formula & symmetry & system & method & remark & result & measured \\
\hline
Pb4C3Ge & P3m1 & - & LDA & - & DOS near E$_{F}$ (about ±0.2 eV) 0.316 states/eV per atom & - \\
TiRe$_{3}$S$_{4}$Te$_{4}$ & R3m, #160 & - & LDA & - & V/N 20.9 A^3/atom & - \\
InGaAlN3 & Imm2 & +3.6% biaxial strain in the (001) plane & PBEsol & - & m$_{h}$* (harmonic average over directions) 0.362 mₑ; total energy per atom referenced to zero strain 18.88 meV atom⁻¹; average in-plane stress (tensile positive) 6.608 GPa & - \\
PbCdS$_{2}$O$_{6}$ & Pm, #6 & +1.5% equibiaxial strain in (001), other strain components zero & PBEsol & - & m$_{h}$* (harmonic average over directions) 1.528 mₑ; total energy per atom referenced to zero strain 1.509 meV atom⁻¹; average in-plane stress (tensile positive) 1.521 GPa & - \\
ScInN2 & P-3m1 & -2.4% uniaxial strain along [0001] & PBE & - & total energy per atom referenced to zero strain 7.343 meV atom⁻¹; uniaxial tensile stress (negative in compression) -7.748 GPa & - \\
SmRh$_{2}$InBi & I4mm, #107 & - & PET-OMat-S (machine-learned potential) & - & incompressibility 66 GPa & - \\
Bi$_{2}$Se$_{3}$ & Pnma, #62 & - & r²SCAN+rVV10 & - & calculated E$_{g}$ 1.12 eV & Bi2Se3 (phase not stated): band gap 0.3 eV (bulk, approximate) \\
Pb$_{4}$S$_{2}$SeTe & Pm, #6 & - & rev-vdW-DF2 & doubtful & electron effective mass 0.26 mₑ & - \\
AgInSeS & I2$_{1}$2$_{1}$2$_{1}$, #24 & - & LAK & - & V/N 27.8 A^3/atom & - \\
TiWCu$_{2}$ & Pmm2, #25 & - & PBE & - & DOS near E$_{F}$ (about ±0.2 eV) 0.814 states/eV per atom; mean Fermi velocity ⟨v$_{F}$⟩ 3.703 10⁵ m/s & - \\
Li$_{3}$Bi & P6$_{3}$/mmc, #194 & - & PBEsol & - & ΔH$_{f}$ -0.54 eV per atom & Li3Bi (Fm-3m): formation enthalpy -230 kJ/mol (298 K, thermochemical tables) \\
GaAlNAs & Pmm2 & - & PBEsol & - & d$_{max}$ from As to its first coordination shell 2.386 angstrom & - \\
Li$_{6}$MgI$_{8}$ & Fm$\bar{3}$m, #225 & - & MS2 & - & V/N 28.3 A^3/atom & - \\
BN & Fmm2, #42 & -0.75% equibiaxial strain in (010) & rev-vdW-DF2 & - & total energy per atom referenced to zero strain 3.583 meV atom⁻¹; average in-plane stress (tensile positive) -8.391 GPa & - \\
Cd2SnZnO4 & Amm2 & at 6 GPa & HSE06@PBE & - & calculated direct band gap 2.318 eV & - \\
K$_{4}$AgAlSn$_{2}$ & C2/m, #12 & - & revPBE & - & V/N 37.5 A^3/atom & - \\